Simulation summary

Ba7In(BO3)6 (R-3, No. 148); r²SCAN (remark: may be too low, without LO-TO splitting); highest phonon frequency ω_max: 1251 cm^-1
Sr2MnMoO6 (I4/m, No. 87); r2SCAN+U; highest phonon frequency ω_max: 783 cm^-1; mean phonon frequency: 310 cm^-1; Debye temp. (from avg. phonon frequency): 595 K; max. phononic bandgap width: 0 cm^-1; ZPE: 57.6 meV/atom; specific heat c_v at 298 K: 0.478 J/(g K)
GaAl3Sb4 (P-43m, No. 215); r2SCAN+rVV10; highest phonon frequency ω_max: 341 cm^-1; ω_LO,max at Γ: 341 cm^-1; mean phonon frequency: 187 cm^-1; Debye temp. (from avg. phonon frequency): 358 K; max. phononic bandgap width: 79 cm^-1; ZPE: 34.7 meV/atom
ScTaP (Pnma, No. 62); r²SCAN; highest phonon frequency ω_max: 368 cm^-1; mean phonon frequency: 229 cm^-1; Debye temp. (from avg. phonon frequency): 440 K; max. phononic bandgap width: 22 cm^-1; ZPE: 42.6 meV/atom; specific heat c_v at 298 K: 0.261 J/(g K)
Cd2Os2O7 (Fd-3m); r²SCAN; highest phonon frequency ω_max: 816 cm^-1; mean phonon frequency: 331 cm^-1; Debye temp. (from avg. phonon frequency): 635 K; max. phononic bandgap width: 55 cm^-1; ZPE: 61.5 meV/atom; specific heat c_v at 298 K: 0.301 J/(g K) [measured: Debye temperature 463 K (pyrochlore, single crystal, calorimetric, heat-pulse calorimetry)]
CsBiMo2O8 (P-3); r²SCAN; highest phonon frequency ω_max: 968 cm^-1; ω_LO,max at Γ: 967 cm^-1; mean phonon frequency: 319 cm^-1; Debye temp. (from avg. phonon frequency): 612 K; max. phononic bandgap width: 356 cm^-1; ZPE: 59.3 meV/atom
Ba2GeN2 (Cmce, No. 64); r²SCAN (remark: may be too low, without LO-TO splitting); highest phonon frequency ω_max: 640 cm^-1
MgAl2Se2S2 (R-3m, No. 166); r2SCAN+rVV10; highest phonon frequency ω_max: 584 cm^-1; mean phonon frequency: 238 cm^-1; Debye temp. (from avg. phonon frequency): 456 K; max. phononic bandgap width: 112 cm^-1; ZPE: 44.2 meV/atom; specific heat c_v at 298 K: 0.511 J/(g K)
Ba2ScGaO5 (Imma, No. 74); r²SCAN; highest phonon frequency ω_max: 817 cm^-1; ω_LO,max at Γ: 817 cm^-1; mean phonon frequency: 288 cm^-1; Debye temp. (from avg. phonon frequency): 553 K; max. phononic bandgap width: 15 cm^-1; ZPE: 53.6 meV/atom
InNb2O6 (C2/m); r²SCAN (remark: has imaginary modes; may be too low, without LO-TO splitting); highest phonon frequency ω_max: 795 cm^-1
manganese cordierite Mn2Al4Si5O18; r2SCAN+U; highest phonon frequency ω_max: 1225 cm^-1; ω_LO,max at Γ: 1225 cm^-1; mean phonon frequency: 503 cm^-1; Debye temp. (from avg. phonon frequency): 966 K; max. phononic bandgap width: 86 cm^-1; ZPE: 93.6 meV/atom
Zn2Cr2O7 (C2/c, No. 15); r2SCAN+U (remark: may be too low, without LO-TO splitting); highest phonon frequency ω_max: 943 cm^-1
Ti2PbC MAX phase; r²SCAN; highest phonon frequency ω_max: 603 cm^-1; mean phonon frequency: 286 cm^-1; Debye temp. (from avg. phonon frequency): 549 K; max. phononic bandgap width: 188 cm^-1; ZPE: 53.2 meV/atom; specific heat c_v at 298 K: 0.262 J/(g K)
Mg2VO4 (I4_1/amd, No. 141); r2SCAN+U; highest phonon frequency ω_max: 827 cm^-1; ω_LO,max at Γ: 823 cm^-1; mean phonon frequency: 401 cm^-1; Debye temp. (from avg. phonon frequency): 769 K; max. phononic bandgap width: 17 cm^-1; ZPE: 74.6 meV/atom
TiAsTe (Immm, No. 71); r²SCAN (remark: may be too low, without LO-TO splitting); highest phonon frequency ω_max: 297 cm^-1
delta1-LiZnPO4; r²SCAN; highest phonon frequency ω_max: 1152 cm^-1; ω_LO,max at Γ: 1152 cm^-1; mean phonon frequency: 473 cm^-1; Debye temp. (from avg. phonon frequency): 908 K; max. phononic bandgap width: 291 cm^-1; ZPE: 88.0 meV/atom